Q: What does r²SCAN+SOC give for a (001)-oriented surface of Pt1 Si1 Y2 (No. 11) (21.9 Å thick layer)?
A: The density of states within about 0.2 eV of the Fermi level is 0.357 states/eV per atom.

Task: estimate the MACE-MPA-0 (machine-learned potential) result for a neutral gallium-on-antimony antisite in As4 Ga5 Sb1 (No. 82) (40-atom supercell, referenced to the pure elements).
Answer: formation energy 0.7 eV

Task: estimate the r²SCAN+SOC result for a (100)-oriented surface of C5 Ta2 W1 Zr2 (No. 12) (13.8 Å thick layer).
Answer: work function 4.3 eV

Q: What does r²SCAN+rVV10 give for As1 Ba1 Ge1 Pd2 (No. 139)?
A: The formation energy is -0.8 eV/atom.

Task: estimate the HSE06 hybrid DFT result for a neutral lanthanum-on-nickel antisite in Ga3 La4 Ni1 (No. 25) (32-atom supercell, referenced to the pure elements) (remark: doubtful: it includes the strain energy of another functional's geometry).
Answer: formation energy 1.6 eV

Task: estimate the DFT (PBEsol) result for Al3 Cu2 Ir1 (No. 123).
Answer: density of states within about 0.4 eV of the Fermi level 0.320 states/eV per atom

Task: estimate the PBEsol+U result for Cr4 Mn1 S8 Zn1 (No. 119).
Answer: largest spin moment on one atom 4.457 μB

Task: estimate the DFT-LDA result for a neutral Zn-on-Te antisite in Zn4S3Te (P-4m2) (32-atom cell, from the pure elements) (remark: doubtful: it includes the strain energy of another functional's geometry).
Answer: formation energy 2.7 eV

Task: estimate the DFT (PBEsol) result for Al3 As1 In1 Sb3 (No. 6).
Answer: volume 29 Å³/atom

Task: estimate the HSE12 result for the (11-20) surface of Au4In2Sb (R-3m) (7.2 Å film).
Answer: density of states within about 0.2 eV of the Fermi level 0.297 states/eV per atom

When MoTe2 (P63/mmc) is measured, the electron affinity is 4.14 eV (film, 5.6 nm, UPS valence edge combined with the Tauc gap).
Q: What does HSE12 give for a nanosheet of molybdenum(IV) telluride (No. 187) (1-layer-thick film)?
A: The electron affinity is 3.6 eV.

Task: estimate the WC result for a (10-10)-oriented surface of Cu2 Ge1 Pd6 (No. 189) (6.3 Å thick layer) (remark: doubtful: it includes the strain energy of another functional's geometry).
Answer: surface energy 1.8 J/m2

Q: What does SCAN+rVV10 give for a nanosheet of S4 Sn1 W1 (No. 12) (2L)?
A: The density of states within about 0.2 eV of the Fermi level is 0.266 states/eV per atom.

Task: estimate the DFT-LDA result for a (001)-oriented surface of Cl5 Cs2 Ir1 O1 (No. 63) (4.3 Å thick layer).
Answer: ionization potential 6.0 eV

Task: estimate the DFT (PBEsol) result for Cl4 Cs2 I2 Te1 (No. 139).
Answer: calculated widest gap near the Fermi level 1.666 eV and calculated gap between filled and empty levels 1.666 eV

Q: What does DFT-LDA give for SnGeBi4Te8 (P2/m)?
A: The calculated band gap is 0.4 eV.

Q: What does TM give for a neutral oxygen vacancy (site 3 of 3) in Ba1 Ge1 O4 Sr1 (No. 11) (28-atom supercell, referenced to the pure elements) (remark: doubtful: it includes the strain energy of another functional's geometry)?
A: The formation energy is 4.2 eV.

Q: What does DFT (PBEsol) give for Co1 Fe4 Ir1 Si2 (No. 115)?
A: The density of states within about 0.4 eV of the Fermi level is 0.605 states/eV per atom, the spin polarisation near the Fermi level is -14.72 % and the largest spin moment on one atom is 2.693 μB.

Q: What does HSE06 hybrid DFT give for Ir3 W1 (No. 221) (remark: doubtful: it includes the strain energy of another functional's geometry)?
A: The formation energy is -0.3 eV/atom.

Task: estimate the r2SCAN meta-GGA result for a zinc-for-tantalum substitution in B-ditantalum pentoxide (1 of 12 replaced).
Answer: lattice constant a 12.86 Å, lattice constant b 4.887 Å, lattice constant c 5.544 Å, mean distance from the doped site to its 6 nearest neighbours 2.065 Å and change in volume per atom 0.958 %

As measured, Sr2CoTeO6 (P21/c) has an ordered moment of 2.25 μB (for Co, 4 K, neutron powder diffraction).
Task: estimate the HISS result for double perovskite Sr2CoTeO6.
Answer: calculated widest gap near the Fermi level 4.236 eV, calculated gap between filled and empty levels 4.236 eV and largest spin moment on one atom 2.720 μB

Q: What does r2SCAN meta-GGA give for a cobalt-for-nickel substitution in Mg3 Ni4 P4 (No. 12) (1 of 12 replaced)?
A: The lattice constant a is 7.339 Å, the lattice constant b is 12.18 Å, the lattice constant c is 3.749 Å, the mean distance from the doped site to its 10 nearest neighbours is 2.523 Å and the change in volume per atom is -0.351 %.

Task: estimate the BEEF-vdW result for a (11-20)-oriented surface of C2 F1 Sc4 (No. 166) (8.2 Å thick layer) (remark: doubtful: it includes the strain energy of another functional's geometry).
Answer: surface energy 1.6 J/m2

Task: estimate the r2SCAN meta-GGA result for a (010)-oriented surface of Se1 Te1 (No. 19) (9.9 Å thick layer).
Answer: density of states within about 0.2 eV of the Fermi level 0.263 states/eV per atom